Calculated properties

formula & symmetry & case & theory & remark & result & experiment \\
\hline
CuSiSO2 & Pmc2_1 & at 1 GPa & rVV10 & - & lowest zone-center optical phonon frequency (negative if imaginary) 62.42 cm⁻¹ & - \\
WRu3N4 & P3m1 & - & PET-OMat-S (machine-learned potential) & - & bulk modulus 298 GPa & - \\
silver orthothiophosphate & P-43m & - & DFT-LDA & - & atomic volume 20.2 Å³/atom & Ag3PS4 (Pmn21): volume = 21.32 Å³/atom (diffraction) \\
Mg5Ni & P4/mmm & - & MACE-MPA-0 (machine-learned potential) & - & elastic stiffness coefficient c44 32.11 GPa; Poisson's ratio from the Hill-averaged bulk and shear moduli 0.295; polycrystalline P-wave velocity 5.418 km s⁻¹; polycrystalline shear wave velocity 2.919 km s⁻¹; Debye temperature (elastic) 358.4 K & - \\
HgZn2Te3 & P3m1 & - & Stillinger-Weber (force field) & - & atomic volume 30.0 Å³/atom & - \\
Cu4Zr2Se3S3 & Cm & -1.5% biaxial strain in the (001) plane & r2SCAN meta-GGA & - & lowest zone-center optical phonon frequency (negative if imaginary) 20.96 cm⁻¹ & - \\
MgNa2SnS4 & I-4 & - & DFT (PBEsol) & doubtful: it relaxed to a cell whose proportions differ from the given one's by over 8% & bulk modulus 25 GPa & - \\
BaZrPb2O6 & P4mm & - & HSE06 hybrid DFT & without LO-TO splitting & ω_max(Γ) 701 cm⁻¹ & - \\
MgCdSSe & P3m1 & - & HSE06 hybrid DFT & - & calculated min. direct gap 2.255 eV & - \\
YGa2Ge2 & P-3m1 & - & DFT (PBEsol) & - & calculated E_g 0.00 eV & - \\
Mg2Mn3O8 & P6_3mc & - & DFT (PBEsol) & - & highest spin moment of any atom 2.519 Bohr magnetons & - \\
BiSbTe3 & Cm & - & MGGAC & - & calculated E_g 0.74 eV & - \\
Ta2VFe3 & R-3m & - & r2SCAN+SOC & doubtful & magnetic moment per atom 0.92 μB/atom & - \\
Gd2S3-type scandium(III) oxide & Pnma & - & r2SCAN meta-GGA & without LO-TO splitting & ω_max(Γ) 682 cm⁻¹ & Sc2O3 (Ia-3): highest zone-centre phonon = 669 cm⁻¹ (powder, Raman) \\
Ta2Mo3 & Fmmm & - & TM & - & average DOS within approximately ±0.2 eV of the Fermi level 0.577 states/eV per atom & - \\
CsCl-type VRu & - & - & DFT (PBEsol) & - & formation enthalpy -0.22 eV atom⁻¹ & - \\
MnNi2 & Fd-3m & - & HSEsol & not the ground state & calculated E_g 0.00 eV & - \\
Ge3Si2C & I-4m2 & at 2.5 GPa & DFT-LDA & - & average DOS within approximately ±0.2 eV of the Fermi level 0.053 states/eV per atom & - \\
ZrRh2Ag & P4/mmm & - & PET-OMat-S (machine-learned potential) & - & VRH shear modulus G 74.67 GPa; Young's modulus (Voigt–Reuss–Hill average) 195.2 GPa; elastic stiffness coefficient c11 229.2 GPa; elastic stiffness coefficient c12 120.2 GPa; elastic stiffness coefficient c13 144.4 GPa; elastic stiffness coefficient c33 248.9 GPa & - \\
Au4TeSe5 & I4/m & on the lattice of Ag4TeSe5 & DFT (PBEsol) & - & average DOS within approximately ±0.2 eV of the Fermi level 0.429 states/eV per atom & - \\
NiBiIn4 & P4/mmm & - & r2SCAN meta-GGA & - & atomic volume 25.4 Å³/atom & - \\
ErPtBi & F-43m & -1% biaxial strain in the (001) plane & DFT (PBEsol) & - & mean Fermi speed 0.695 10⁵ m/s; spin polarisation near the Fermi level -90.67 %; highest spin moment of any atom 2.634 Bohr magnetons; mean in-plane stress σ_∥ (positive = tensile) -1.531 GPa & - \\
RbBa2SbO & P4/mmm & - & DFT (PBEsol) & - & bulk modulus 39 GPa & - \\
BaIr & P6_3/mmc & - & HSE06 hybrid DFT & - & calculated E_g 0.00 eV & - \\